crystal	space group	system	method	remark	highest zone-center phonon frequency [cm-1]	experimental value
rhombohedral SnInScSrO6	R3	-	MACE-MPA-0 (machine-learned potential)	without LO-TO splitting	610	-
BaSr2CaSe4	P2/m	-3% uniaxial strain along [100], other dimensions held	DFT (r2SCAN)	without LO-TO splitting	193	-
trigonal lithium hexafluorobismuthate (LiBiF6)	P312	-	DFT (PBEsol)	without LO-TO splitting	536	-
tetragonal ZnPb3Se4	I-42m	-	SevenNet-0 (machine-learned potential)	without LO-TO splitting	164	-
Hf3Se4Te2	C2/m	-4.5% biaxial strain in the (100) plane, other dimensions held	rVV10	without LO-TO splitting	215	-
Cu4Sb	I4/m	-	DFT (r2SCAN)	without LO-TO splitting	187	-
K3PS4	I-43m	-	PET-MAD-S 1.6+D3(BJ) (machine-learned potential)	without LO-TO splitting	504	-
laitakarite (Bi4Se3)	R-3m	-	SevenNet-0+D3(BJ) (machine-learned potential)	without LO-TO splitting	153	-
rhombohedral Bi2Sr3O8	R-3m	-	PET-OMAD-S (machine-learned potential)	without LO-TO splitting	711	-
CoAu5	Cmmm	-	EAM (force field)	not the ground state; doubtful: it relaxed to a cell whose proportions differ from the given one's by over 8%; without LO-TO splitting	153	-
orthorhombic Be2C3	Pnnm	+3.6% uniaxial strain along [010]	DFT (r2SCAN)	without LO-TO splitting	1859	-
tetragonal AgTi2	I4/mmm	+2% uniaxial strain along [100]	DFT (LDA)	without LO-TO splitting	299	-
TiNbGaC	P-6m2	-	PET-OMat-S (machine-learned potential)	without LO-TO splitting	643	-
cubic Fe3V	Pm-3m	-	DFT (PBEsol)	doubtful; without LO-TO splitting	331	-
SeS	P1	+3% biaxial strain in the (010) plane	PET-MAD-S 1.6+D3(BJ) (machine-learned potential)	doubtful: it relaxed to a cell whose proportions differ from the given one's by over 8%; without LO-TO splitting	437	-
tetragonal Mg3ScLuLa	I4/mmm	-	MACE-MPA-0 (machine-learned potential)	without LO-TO splitting	213	-
monoclinic ZrRb2Cl2I4	C2/m	+1.5% biaxial strain in the (001) plane	DFT (r2SCAN)	without LO-TO splitting	308	-
2H-niobium diselenide	-	+3% biaxial strain in the (0001) plane	HSE06+D3(BJ)	without LO-TO splitting	301	-
wurtzite InP	P63mc	+4.5% shear strain between [11-20] and [0001]	DFT (r2SCAN)	without LO-TO splitting	331	unstrained InP (zinc blende (B3), F-43m): highest zone-centre phonon = 306.9 cm⁻¹ (confocal micro-Raman)
monoclinic Li3Cs2I5	C2/m	at 4 GPa	DFT (PBEsol)	without LO-TO splitting	382	-
RhCu2In	P4/mmm	+2.4% uniaxial strain along [001]	SevenNet-l3i5 (machine-learned potential)	without LO-TO splitting	198	-
triclinic Sn2CdMgP2As2	P1	-	HSEsol	without LO-TO splitting	363	-
tetragonal Zn4Sr	I4/mmm	-	DFT (PBEsol)	without LO-TO splitting	223	-
monoclinic InPS2Se2	C2	-	PET-OMAD-S+D3(BJ) (machine-learned potential)	without LO-TO splitting	535	-
Sr2Ca2Bi2S	I4/mmm	-	hybrid DFT (HSE06)	without LO-TO splitting	390	-
orthorhombic SrO3	Aea2	-	DFT (PBEsol)	without LO-TO splitting	916	-
tetragonal Sn2Pb3SeTe4	I4mm	at 1.5 GPa	PET-OMat-S (machine-learned potential)	without LO-TO splitting	124	-
tetragonal WZr4	I4/m	-	PET-OMat-S (machine-learned potential)	without LO-TO splitting	179	-
tetragonal Rh2Mo3W3	P-4m2	-	DFT (PBEsol)	without LO-TO splitting	246	-
trigonal Mo3WS6Te2	P3m1	-1.2% biaxial strain in the (0001) plane	rVV10	without LO-TO splitting	437	-
tetragonal ZnPt2Au	I-4m2	-3% biaxial strain in the (001) plane, other dimensions held	DFT (PBEsol)	without LO-TO splitting	210	-
monoclinic CuNb2	P21/m	on the lattice of V2Cu	DFT (PBEsol)	without LO-TO splitting	341	-